tetracobalt nitride (Pm-3m)
functional: DFT (PBE)
largest atomic moment: 1.97 μB
magnetisation: 1.43 T
size of the spin polarisation at Fermi level: 85 %
lead of parallel spins over the best other order: 103 meV per magnetic atom
expt.: Co4N (Pm-3m): ordered moment 1.48 μB (film, for Co, 300 K, XMCD)

Fe2ScSi2 (Pbcm)
functional: DFT (PBEsol)
volume: 12.7 Å³/atom
expt.: volume 13.44 Å³/atom (diffraction)

K2HgSnTe4 (I-42m)
functional: DD-r2SCANH with spin-orbit coupling
theoretical band gap: 1.10 eV

Mn6P2Se3 (R-3m)
functional: r2SCAN+rVV10
net magnetic moment: 0.00 μB/atom

GdCo4B4 (P42/nmc)
functional: DFT (PBE)
net magnetic moment: 0.81 μB/atom

ordered InSe0.5S0.5 (R3m)
functional: HSE06 hybrid DFT
theoretical band gap: 1.48 eV

Pb5Mn3O12 (R3)
functional: r2SCAN+U
formation energy: -1.49 eV/atom

FeBaO3 (Cm)
functional: r2SCAN+U
theoretical band gap: 0.79 eV

PbHfB2O6 (R-3)
functional: r2SCAN meta-GGA
volume: 12.3 Å³/atom

CuLiO2 (P2_1/c)
functional: r2SCAN meta-GGA
Bader charge of O: -1.10 e

Ba3SiTeS4 (Pnma)
functional: HSEsol
theoretical band gap: 3.09 eV

ScLiS2 (Cm)
functional: r2SCAN meta-GGA
formation energy: -2.00 eV/atom

ScNa2RbF6 (P31c)
functional: r2SCAN meta-GGA
theoretical band gap: 7.48 eV

CaAgF4 (I4/mcm)
functional: r2SCAN meta-GGA
density: 4.53 g/cm³
energy above competing phases: -12 meV/atom
cohesive energy: 4.21 eV/atom

AuBeRbS2 (Cmme)
functional: HSEsol
theoretical least direct gap: 1.98 eV
theoretical band gap with spin-orbit coupling: 1.71 eV
density: 5.25 g/cm³
energy above competing phases: 33 meV/atom

InCsBr3 (P-3m1)
functional: HSE06 hybrid DFT
theoretical least direct gap: 2.72 eV

LiSiBO4 (I-4)
functional: HSE06 hybrid DFT
formation energy: -2.62 eV/atom

HgCs2Te2 (Ibam)
functional: DFT (PBE)
volume: 48.1 Å³/atom

YHS (P63/mmc)
functional: DD-r2SCANH with spin-orbit coupling
excess of the least direct gap over the band gap by DD-r2SCANH: 0.00 eV

PbTi2F10 (P-1)
functional: r2SCAN meta-GGA
net magnetic moment: 0.00 μB/atom

Lu2CS (P6_3/mmc)
functional: r2SCAN meta-GGA
net magnetic moment: 0.00 μB/atom

lithium hydrogen selenide (Ama2)
functional: DFT (PBE)
volume: 18.7 Å³/atom

LuNi2RhB2 (Imma)
functional: r2SCAN meta-GGA
formation energy: -0.65 eV/atom

Mo3CrNaN5 (R3m)
functional: r2SCAN meta-GGA
net magnetic moment: 0.00 μB/atom

BiPdCs3 (Cmcm)
functional: HSE06 hybrid DFT
theoretical least direct gap: 0.20 eV

iron(II) aluminate (I4_1/amd)
functional: r2SCAN meta-GGA
density: 4.29 g/cm³
cohesive energy: 6.04 eV/atom
expt.: FeAl2O4 (spinel, Fd-3m): density 4.256 g/cm³ (X-ray)

BiSnRb (P6_3mc)
functional: HSE06 hybrid DFT
volume: 41.3 Å³/atom

B2 ScMg (Pm-3m)
functional: r2SCAN meta-GGA
density: 2.47 g/cm³
energy above competing phases: -14 meV/atom
cohesive energy: 2.91 eV/atom
states at Fermi level: 1.02 per eV per atom

KY2FeO5 (Immm)
functional: r2SCAN+U
net magnetic moment: 0.00 μB/atom

bismuth trioxide (P-3m1)
functional: DFT (PBE)
density: 9.79 g/cm³
energy above competing phases: 82 meV/atom
cohesive energy: 4.00 eV/atom
expt.: Bi2O3 (P21/c): cohesive energy 1735.6 kJ/mol (298 K, enthalpy of atomisation at 298.15 K); Bi2O3 (α (bismite), P21/c): density 9.37 g/cm³ (calculated from unit cell, X-ray density)

Co2KO3 (Cc)
functional: r2SCAN+U
volume: 14.1 Å³/atom

VPO5H (C2/c)
functional: r2SCAN meta-GGA
remark: the magnetic order is undecided
largest atomic moment: 0.82 μB
magnetisation: 0.14 T
lead of parallel spins over the best other order: 1 meV per magnetic atom